Calculated properties

1. B20 NiSi (space group P213), -1.5% uniaxial strain along [111]: MACE-MPA-0 (machine-learned potential) volume 11 Å³/atom [observed: unstrained NiSi (Pnma): volume = 12.15 Å³/atom (diffraction)]
2. Ir2MoZrSi2 (space group Pmc21), at 4 GPa: DFT (r2SCAN) volume 15 Å³/atom